Computed values

Calculations on SrHf5 (P2/m) (+1.5% uniaxial strain along [010]) with r²SCAN yield a mean atomic volume of 25.4 A^3/atom.
With PET-MAD-S 1.6 (machine-learned potential), we obtain for ordered In0.75Ga0.25Te0.5Se0.5 (F222, #22) (uniaxially strained by +1% along [001]) a mean atomic volume of 30.1 A^3/atom.
Calculations on ordered Si0.5Ge0.25Sn0.25 (P-4m2, #115) with GGA-PBEsol yield a mean atomic volume of 24.0 A^3/atom.
Calculations on FeAuTe2 (Cm, #8) (uniaxially strained by +3% along [100]) with SevenNet-0 (machine-learned potential) yield a mean atomic volume of 28.8 A^3/atom.
With GGA-PBEsol, we obtain for Hf2Ti5IrSi8 (Pm) (+2.4% biaxial strain in the (010) plane) a mean atomic volume of 15.3 A^3/atom.
Calculations on InCuCl4 (R-3m, #166) with MACE-MPA-0 (machine-learned potential) yield a mean atomic volume of 25.1 A^3/atom.
With PET-MAD-S 1.6 (machine-learned potential), we obtain for Li2MgPb (P63/mmc) a mean atomic volume of 22.6 A^3/atom. Measurements on Li2MgPb (Fm-3m) find a volume of 19.49 Å³/atom (diffraction).
Calculations on SnZrBa2O6 (Fm-3m, #225) (8 GPa) with r²SCAN yield a mean atomic volume of 13.8 A^3/atom.
Calculations on Hg3SSe2 (I-4m2, #119) with r²SCAN yield a mean atomic volume of 28.6 A^3/atom.
With PBE+D3, we obtain for trigonal Te (4 GPa) a mean atomic volume of 30.5 A^3/atom. As measured, Te (P3121) at ambient pressure has a volume of 33.94 Å³/atom (diffraction).
Calculations on Zr2PbSrO6 (I-42m, #121) (uniaxially strained by +3% along [100]) with SevenNet-0 (machine-learned potential) yield a mean atomic volume of 14.7 A^3/atom.
With GGA-PBEsol, we obtain for ordered Ge0.3Si0.7 (R3m, #160) a mean atomic volume of 20.8 A^3/atom.
With GGA-PBEsol, we obtain for HfSi7C8 (P3m1, #156) a mean atomic volume of 11.0 A^3/atom.
With SevenNet-0+D3(BJ) (machine-learned potential), we obtain for HfTi3O8 (P-4m2) (+0.5% biaxial strain in the (100) plane) a mean atomic volume of 12.2 A^3/atom.
With r²SCAN, we obtain for FeMn3 (Pm-3m) (remark: doubtful) a mean atomic volume of 10.3 A^3/atom.
Calculations on NaBiSe2 (R-3m) with SevenNet-l3i5+D3(BJ) (machine-learned potential) yield a mean atomic volume of 25.9 A^3/atom.